Simulation summary

Compound & Symmetry & System & Theory & Result & experiment \\
\hline
orthorhombic PbMnPtO$_{4}$ & Pbam, No. 55 & - & PBE+U & a-axis lattice constant 6.346 Å; unit-cell parameter b 9.853 Å; unit cell dimension c 6.431 Å & - \\
monoclinic K$_{6}$Si$_{2}$O$_{7}$ & P2$_{1}$/c, No. 14 & - & DFT (r2SCAN) & a-axis lattice constant 6.436 Å; unit-cell parameter b 8.871 Å; unit cell dimension c 10.85 Å; ρ 2.631 g/cm³; average nearest-neighbour interatomic distance 2.057 Å; conventional unit cell angle β 124.9 deg & - \\
cubic Li$_{6}$MgF$_{8}$ & Fm$\bar{3}$m, No. 225 & - & DFT (PBEsol) & a-axis lattice constant 8.162 Å; ρ 2.662 g/cm³; average nearest-neighbour interatomic distance 1.994 Å; smallest first-neighbour distance of fluorine 1.941 Å; longest F bond length in the first coordination shell 2.043 Å & - \\
hexagonal ScGaO$_{3}$ & P6$_{3}$/mmc, No. 194 & - & DFT (PBEsol) & a-axis lattice constant 3.289 Å; unit cell dimension c 11.73 Å; ρ 4.914 g/cm³; average nearest-neighbour interatomic distance 1.968 Å & - \\
rhombohedral Bi$_{2}$S$_{3}$ & R$\bar{3}$m, No. 166 & - & PBE+D3(BJ) & a-axis lattice constant 4.012 Å; unit cell dimension c 27.39 Å; ρ 6.708 g/cm³; average nearest-neighbour interatomic distance 2.778 Å & Bi2S3 (bismuthinite, stibnite type, Pnma): density 6.8081 g/cm³ (299 K, X-ray diffraction) \\
tetragonal Sb$_{2}$Sr$_{2}$CaCu$_{2}$O$_{8}$ & I4/mmm, No. 139 & - & PBE+D3(BJ) & a-axis lattice constant 3.710 Å; unit cell dimension c 30.76 Å; ρ 5.601 g/cm³; average nearest-neighbour interatomic distance 2.117 Å & - \\
monoclinic MgCd$_{2}$ZnS$_{4}$ & Pm, No. 6 & +2.4% biaxial strain parallel to (001) & DFT (PBEsol) & a-axis lattice constant 6.699 Å; unit-cell parameter b 4.094 Å; unit cell dimension c 6.781 Å; ρ 3.953 g/cm³; average nearest-neighbour interatomic distance 2.426 Å; smallest first-neighbour distance of cadmium 2.508 Å & - \\
rhombohedral Co$_{4}$GeSi$_{3}$ & R3, No. 146 & -2.25% biaxial strain parallel to (0001) & DFT (PBE) & a-axis lattice constant 6.193 Å; unit cell dimension c 7.967 Å; ρ 7.391 g/cm³; average nearest-neighbour interatomic distance 2.314 Å; smallest first-neighbour distance of silicon 2.298 Å; longest Si bond length in the first coordination shell 2.845 Å & - \\
LiAgCuSe2 & C2/m & - & DFT (PBEsol) & a-axis lattice constant 7.443 Å; unit-cell parameter b 6.698 Å; unit cell dimension c 5.341 Å; ρ 5.343 g/cm³; average nearest-neighbour interatomic distance 2.537 Å; conventional unit cell angle β 128.3 deg & - \\
tetragonal Sr$_{2}$HfTiO$_{6}$ & I4/m, No. 87 & - & DFT (PBEsol) & a-axis lattice constant 5.599 Å; unit cell dimension c 8.050 Å; ρ 6.549 g/cm³; average nearest-neighbour interatomic distance 2.095 Å & - \\
akimotoite (MgSiO$_{3}$) & R$\bar{3}$, No. 148 & -1% biaxial strain parallel to (0001) & DFT (PBE) & a-axis lattice constant 4.748 Å; unit cell dimension c 13.79 Å; ρ 3.714 g/cm³; average nearest-neighbour interatomic distance 1.826 Å; smallest first-neighbour distance of silicon 1.782 Å; longest Si bond length in the first coordination shell 1.843 Å & unstrained MgSiO3 (akimotoite, R-3): a = 4.744, c = 13.566 Å (298 K); unstrained MgSiO3 (ilmenite, R-3): density 3.8 g/cm³ (298 K) \\
monoclinic Zr$_{3}$NiSi$_{3}$ & C2/m, No. 12 & - & DFT (PBE) & a-axis lattice constant 9.889 Å; unit-cell parameter b 3.861 Å; unit cell dimension c 12.97 Å; conventional unit cell angle β 110.1 deg & - \\
trigonal K$_{2}$Mn$_{2}$Sn$_{2}$O$_{7}$ & P$\bar{3}$1m, No. 162 & - & PBE+U & a-axis lattice constant 5.624 Å; unit cell dimension c 7.245 Å & - \\
monoclinic K$_{2}$CoSiO$_{4}$ & Pc, No. 7 & - & PBE+U & a-axis lattice constant 5.561 Å; unit-cell parameter b 5.589 Å; unit cell dimension c 9.674 Å; conventional unit cell angle β 125.0 deg & - \\
TiZrPTe$_{2}$ & - & nanosheet & DFT (PBE) & a-axis lattice constant 3.740 Å; unit-cell parameter b 6.498 Å; average nearest-neighbour interatomic distance 2.669 Å; geometric thickness (center to center of the outermost atoms) 6.602 Å & - \\
PdTeSe & P3m1 & - & PBE+D3(BJ) & a-axis lattice constant 3.905 Å; unit cell dimension c 4.872 Å; ρ 8.077 g/cm³; average nearest-neighbour interatomic distance 2.612 Å; smallest first-neighbour distance of palladium 2.586 Å; longest Pd bond length in the first coordination shell 2.663 Å & - \\
Cs4CdMn3F12 & R-3m & - & PBE+U & a-axis lattice constant 6.438 Å; unit cell dimension c 31.62 Å & - \\
rhombohedral HfTa$_{2}$Nb$_{2}$C$_{5}$ & R$\bar{3}$m, No. 166 & -1.5% biaxial strain parallel to (0001) & DFT (PBE) & a-axis lattice constant 3.143 Å; unit cell dimension c 39.44 Å; ρ 11.61 g/cm³; average nearest-neighbour interatomic distance 2.230 Å; smallest first-neighbour distance of hafnium 2.279 Å; longest Hf bond length in the first coordination shell 2.279 Å & - \\
LaMn7O12 & C2/m & - & PBE+U & a-axis lattice constant 10.69 Å; unit-cell parameter b 7.548 Å; unit cell dimension c 7.589 Å; conventional unit cell angle β 134.5 deg & a = 7.522, b = 7.362, c = 7.517 Å (monoclinic quadruple perovskite I2/m, 93 K, I2/m setting, neutron powder diffraction, on the paper's own axes) \\
monoclinic InGaAlP$_{3}$ & Cm, No. 8 & under uniaxial strain of -3% in the [010] direction & DFT (PBE) & a-axis lattice constant 13.29 Å; unit-cell parameter b 3.871 Å; unit cell dimension c 5.735 Å; ρ 3.799 g/cm³; average nearest-neighbour interatomic distance 2.403 Å; smallest first-neighbour distance of phosphorus 2.374 Å & - \\
orthorhombic Cd$_{2}$Zn$_{3}$Se$_{4}$Te & Imm2, No. 44 & - & DFT (PBE) & a-axis lattice constant 4.229 Å; unit-cell parameter b 4.248 Å; unit cell dimension c 30.20 Å; ρ 5.292 g/cm³; average nearest-neighbour interatomic distance 2.575 Å; smallest first-neighbour distance of cadmium 2.669 Å & - \\
B2 RhAl & - & - & DFT (PBE) & a-axis lattice constant 3.001 Å; ρ 7.980 g/cm³; average nearest-neighbour interatomic distance 2.599 Å & a = 2.99 Å (CsCl type), density 8.1 g/cm³ (X-ray) \\
orthorhombic MgHg$_{3}$ZnTe$_{5}$ & Imm2, No. 44 & - & DFT (PBEsol) & a-axis lattice constant 4.543 Å; unit-cell parameter b 4.544 Å; unit cell dimension c 31.92 Å; ρ 6.701 g/cm³; average nearest-neighbour interatomic distance 2.758 Å; smallest first-neighbour distance of zinc 2.667 Å & - \\
orthorhombic Ru$_{3}$Pt & Pmm2, No. 25 & - & DFT (PBEsol) & a-axis lattice constant 2.716 Å; unit-cell parameter b 4.303 Å; unit cell dimension c 4.696 Å; ρ 15.07 g/cm³; average nearest-neighbour interatomic distance 2.652 Å; smallest first-neighbour distance of ruthenium 2.643 Å & - \\